First-principles data

Task: estimate the DFT (PBE) result for Rb2PtF6 in P-3m1.
Answer: mean atomic volume 17.8 Å3/atom

Task: estimate the DFT (PBEsol) result for ZrAgZnC$_2$ in I$\bar{4}$m2.
Answer: average DOS within approximately ±0.2 eV of the Fermi level 0.432 states/eV per atom

Task: estimate the r2SCAN meta-GGA result for CuPt-ordered In2PAs in R3m (-0.5% uniaxial strain along [0001]) (remark: without LO-TO splitting).
Answer: highest-frequency Γ mode without LO–TO splitting 307 cm^-1

Q: What does DFT (PBEsol) give for Na$_3$AsTe$_4$ in P$\bar{4}$2$_1$c?
A: The average DOS within approximately ±0.4 eV of the Fermi level is 0.278 states/eV per atom.

Task: estimate the DFT (PBEsol) result for HfW$_2$Mo$_3$N$_6$ in P$\bar{3}$m1 (+2.25% biaxial strain in the (11-20) plane, other dimensions held).
Answer: average DOS within approximately ±0.4 eV of the Fermi level 0.426 states/eV per atom, energy difference ΔE with respect to the unstrained lattice 27.36 meV/atom and direction-averaged in-plane stress σ$_{ip}$ (positive for tension) 18.52 GPa

Q: What does DFT (PBEsol) give for Hf$_2$TiN$_3$ in Immm (+1.5% biaxial strain in the (010) plane)?
A: The mean atomic volume is 11.0 Å3/atom.

Q: What does DFT (PBEsol) give for MnFePtCo in P4mm (-4.5% uniaxial strain along [001])?
A: The mean atomic volume is 12.6 Å3/atom.

Task: estimate the PBE+D3(BJ) result for Ge$_3$SiO$_8$ in R$\bar{3}$ (+1.6% uniaxial strain along [1-100], other dimensions held).
Answer: average electron effective mass 0.19 m_0

Q: What does DFT (PBEsol) give for B-ditantalum pentoxide?
A: The mean distance between the tantalum site and the 6 closest atoms is 2.000 angstrom.

Q: What does DFT (PBEsol) give for Zr$_4$C$_3$N in Pm$\bar{3}$m?
A: The mean atomic volume is 12.5 Å3/atom.

Q: What does SevenNet-0 (machine-learned potential) give for La$_3$Ir$_4$Fe$_4$B$_6$ in Fmm2?
A: The shear modulus (VRH average) is 54.35 GPa, the aggregate Young's modulus Y (VRH) is 148.1 GPa, the Poisson's ratio from the Hill-averaged bulk and shear moduli is 0.362, the v$_L$ (polycrystal) is 4.845 km s⁻¹, the aggregate shear-wave velocity V$_S$ is 2.252 km s⁻¹ and the θ$_D$ from the mean sound velocity is 317.6 K.

Task: estimate the RPBE result for rutile-type zirconium(IV) oxide.
Answer: mean atomic volume 13.3 Å3/atom
As measured, ZrO2 (P21/c) has a volume of 11.88 Å³/atom (diffraction).